| compound | symmetry | functional | computed band gap [eV] | measured |
|---|---|---|---|---|
| Be2Fe | Fd-3m, cubic | r2SCAN meta-GGA | 0.00 | Be2Fe (P63/mmc): band gap 0 eV (a metal, no gap) |
| Cs2(SH)(SeH) | Pm | r2SCAN+rVV10 | 3.33 | - |
| AlGa4N5 | I-4m2, tetragonal | HSE06 hybrid DFT | 3.21 | Al0.2Ga0.8N (alloy, wurtzite, P63mc): band gap 3.88 eV (film, 295 K, optical transmission) |
| K2O9Si4 | P-1, triclinic | HSE06 hybrid DFT | 5.79 | - |
| Hf6N2O | P-31m, trigonal | HSE06 hybrid DFT | 0.00 | - |
| CsTa2O5F | P41212 | HSE06 hybrid DFT | 5.60 | - |
| Ba3NbVO7(O2) | P1 | HSE06 hybrid DFT | 5.11 | - |
| Ba2InO5Tl | Ima2, orthorhombic | HSE06 hybrid DFT | 1.42 | - |